With isotropic Eliashberg theory in PBEsol, with spin-orbit coupling, we obtain for TiReTc2 in Fm-3m a superconducting transition temperature from isotropic Eliashberg theory including spin-orbit coupling of 8.4 K. With a calculation of effective masses (r2SCAN on HSE06's structure, without spin-orbit coupling), we obtain for rhombohedral Ge1 Na2 O6 Te1 in R3 an absolute VBM offset between spin channels of 0.00 eV. Calculations on ThMn2Ga3 in P6/mmm with DFT-r2SCAN yield a density ρ of 8.64 g/cc, a cohesive energy of 3.90 eV per atom and a DOS(E_F) of 0.533 per eV per atom. Calculations on LiCa3Al8 in P-4m2 with DFT-r2SCAN yield a density ρ of 2.31 g/cc, an energy relative to competing phases of 26 meV/atom, a cohesive energy of 3.32 eV per atom and a DOS(E_F) of 0.52 per eV per atom. Calculations on cubic Ag1 Ge1 Li2 in Fm-3m with DFT-PBE yield a volume per atom of 15.3 Å³/atom. When Ag1 Ge1 Li2 (R-3m) is measured, the volume is 15.20 Å³/atom (150 K, diffraction). With DFT-r2SCAN, we obtain for LaGaO3 in P4/mbm a pressure coefficient dν/dP of the highest optical mode at Γ of 6.69 cm⁻¹ per GPa, a Grüneisen parameter γ of the highest Γ-point mode of 1.84, a dω/dP of the highest-frequency Raman mode of 2.20 cm⁻¹ per GPa, a γ_min for Γ-point modes with ω > 50 cm⁻¹ of -0.23, a bulk modulus B under hydrostatic conditions of 193 GPa and a maximum phonon frequency ω_max at the Gamma point (no NAC) of 703 cm⁻¹. Calculations on monoclinic Cu1 Li1 O2 in C2/m with r2SCAN+rVV10 yield a volume per atom of 9.1 Å³/atom. Calculations on triclinic La17 O48 Sc15 in P-1 with DFT-HSE06 yield a calculated E_gap of 5.73 eV. Calculations on orthorhombic Cl3 Cs1 Li2 in Imm2 with DFT-r2SCAN yield a magnetization M of 0.00 Bohr magnetons per atom. With PET-OMAD, anharmonic (SCPH), static frequency at 300 K (on a structure that the potential relaxed and DFT didn't), we obtain for orthorhombic Ba1 I3 Li1 in Cmcm (temperature: 300) a static frequency of the lowest-lying zone-centre optic mode at room temperature by SCPH with a machine-learning interatomic potential of 37 cm⁻¹. Calculations on Au2S in Pbcm with DD-r2SCANH with spin-orbit coupling yield a DD-r2SCANH minimum direct gap minus fundamental gap of 0.00 eV. With HSE06 with spin-orbit coupling, we obtain for triclinic As7 Cs1 K2 P4 in P1 a difference between the direct and fundamental band gaps (HSE06+SOC) of 0.09 eV and a HSE06 band gap reduction due to spin-orbit coupling of 0.02 eV.